DFT results

formula	symmetry	system	method	remark	result	measured
ordered ScGa0.5Al0.5	Fm-3m	-	GGA-PBEsol	-	volume 18.4 Å³ per atom	-
Ca3Cu3Ga8(0 1 2) surface	Immm	-	r²SCAN	-	work function 3.71 eV	-
La2C2F(0 0 1) surface	C2/m	-	r²SCAN	-	work function 2.58 eV	-
Zr2TaTe6	C2/m	-	r²SCAN	-	density 6.71 g/cm³; energy above competing phases 29 meV/atom; cohesive energy 4.48 eV/atom; states at Fermi level 0.40 per eV per atom	-
Sc5Ru6Sn	P-3m1	-	r²SCAN	-	calculated band gap 0.00 eV	-
ordered MoSe0.5S1.5	P3m1	-	DD-RSH-CAM with spin-orbit coupling	-	calculated excess of the least direct gap over the band gap by DD-RSH-CAM 0.33 eV	-
In6WO12	R-3	-	r²SCAN	-	volume 12.3 Å³ per atom	volume = 12.19 Å³/atom (diffraction)
Sr3Al2As4	C2/c	-	r²SCAN+rVV10	-	volume 26.6 Å³ per atom	-
niobium monosulfide (NbS)	P-6m2	-	RPA on RPBE's orbitals, for r²SCAN+rVV10's lowest face	-	surface energy by the RPA 1.32 J/m²	-
PbTi2O6	Pbcn	-	r²SCAN	-	binding energy of a hydrogen-like donor 14.7 meV; orbital radius of a hydrogen-like donor 11.9 Å; static permittivity that screens a point charge 41.1	-
Cu4ScAl3(SO4)8(2 0 -1) surface	C2/m	-	r²SCAN	-	ionization potential 5.47 eV	-
petedunnite (CaZnSi2O6)	C2/c	neutral zinc monovacancy	r²SCAN	-	change of the net moment by a vacancy 1.99 μB	-
Hf5NiSn3	P63/mcm	compare: mixture	LDA against the same mixture relaxed again	-	energy in LDA above the mixture of its competing phases 20 meV per atom	-
Sr4LaO(BO3)3(0 1 0) surface	Cm	-	band alignment (HSE06, as a correction to r²SCAN)	from the mean of two faces 0.4 eV apart; a learned potential puts a cut that couldn't be used 0.28 J/m² lower	barrier for electrons from GaN by HSE06 2.75 eV; barrier for holes from GaN by HSE06 -0.23 eV; limiting barrier from GaN by HSE06 at the most stable face -0.23 eV	-
lithium hexafluoroarsenate (LiAsF6)	R-3	-	DD-r²SCANH with spin-orbit coupling	-	calculated band gap 12.74 eV	-
Zr7As4	C2/m	-	r²SCAN	-	net magnetic moment 0.00 μB per atom	-
BaEuZr2O6	P4/mmm	-	HSE	-	formation energy -3.38 eV per atom	-
Sr5Cd3	I4/mcm	-	r²SCAN	-	net magnetic moment 0.00 μB per atom	-
MnFe4	Fmmm	-	r²SCAN	-	density 7.64 g/cm³; energy above competing phases 86 meV/atom; cohesive energy 4.29 eV/atom; states at Fermi level 0.78 per eV per atom	-
Zr3AsTe3	P21/m	-	r²SCAN	-	density 6.57 g/cm³; energy above competing phases 22 meV/atom; cohesive energy 4.95 eV/atom; states at Fermi level 0.45 per eV per atom	-
CuPdS2	C2/m	-	r²SCAN	-	shear modulus 27 GPa; Young's modulus 71 GPa	-
Sc17TiIr6O36	P1	-	HSE	-	calculated band gap 2.46 eV	-
Zr3PbO	Cmcm	interstitial N	r²SCAN	-	change of the cell's net moment with one N atom added 0.00 μB	-
Na2PtS2	Cmc21	-	optB86b-vdW	-	formation energy -0.91 eV per atom	-